DFT results

BaTeSe (space group Fmmm) by vdW-DF → atomic volume 38.7 Å³ per atom
AuCuIn₄ (space group I422) by PET-OMat-S (machine-learned potential) → atomic volume 21.8 Å³ per atom
SnSi2CGe2 (space group Imm2) by PBEsol → atomic volume 19.0 Å³ per atom
ordered Hf₀.₅Zr₀.₅N (space group P-6m2) by PBE → atomic volume 11.9 Å³ per atom
PtS₂ (space group P-3m1) by LDA → atomic volume 16.5 Å³ per atom; vs observed: volume = 18.26 Å³/atom (diffraction)
MgSeO₄ (space group Cmcm) by PBEsol+U → atomic volume 12.3 Å³ per atom
AlPO₄ (space group I-4), +1.2% uniaxial strain parallel to [110] by PBEsol → atomic volume 16.0 Å³ per atom; vs observed: unstrained AlPO4 (P3121): volume = 12.89 Å³/atom (diffraction)
PbCaTi2O6 (space group Cmcm) by PBE → atomic volume 12.0 Å³ per atom
Ca2BiVO6 (space group I4/m) by MACE-MPA-0 (machine-learned potential) → atomic volume 13.4 Å³ per atom
CdMnTe₂ (space group Cmmm) by CHGNet 0.3.0 (machine-learned potential) → atomic volume 27.1 Å³ per atom
cubic KPbCl₃ by MACE-MPA-0 (machine-learned potential) → atomic volume 37.1 Å³ per atom
ordered YIn₁.₅Al₀.₅N₃ (space group Cm) by PBEsol → atomic volume 12.6 Å³ per atom
Sr₂NCl (space group R-3m), biaxial ε∥ = -2%, (0001) plane by PBEsol → atomic volume 21.8 Å³ per atom; vs observed: unstrained Sr2NCl (R-3m): volume = 22.81 Å³/atom (diffraction)
ordered Mg₀.₂Cd₀.₈Ag (space group P4/mmm), biaxial ε∥ = -2%, (110) plane by r²SCAN → atomic volume 18.1 Å³ per atom
ScGaO₃ (space group C2/m) by SevenNet-l3i5 (machine-learned potential) → atomic volume 12.2 Å³ per atom
Mg₅In (space group P-62m) by PBE → atomic volume 23.0 Å³ per atom
WVO₄ (space group Cmmm), biaxial ε∥ = -1%, (001) plane by PBE → atomic volume 10.5 Å³ per atom
TlInSe₂ (space group I4/mcm) by PET-OMat-S (machine-learned potential) → atomic volume 29.8 Å³ per atom; vs observed: volume = 27.77 Å³/atom (diffraction)
WMo6 (space group Fmmm), +0.75% biaxial strain in the (001) plane by EAM (force field) → atomic volume 15.8 Å³ per atom
LiBr (space group Pm-3m) by PBEsol → atomic volume 20.8 Å³ per atom; vs observed: LiBr (Fm-3m): volume = 20.81 Å³/atom (diffraction)
HfNb₃O₈ (space group Immm), biaxial ε∥ = -1%, (001) plane by PBE → atomic volume 12.0 Å³ per atom
PtNi₃Si₄ (space group R3), external pressure of 3 GPa by LDA → atomic volume 11.7 Å³ per atom
Ca₆Mn₂Sn₇ (space group C2/m) by PBE → atomic volume 27.9 Å³ per atom
GeSiCSn (space group Pmm2), at 10 GPa by PBEsol → atomic volume 16.3 Å³ per atom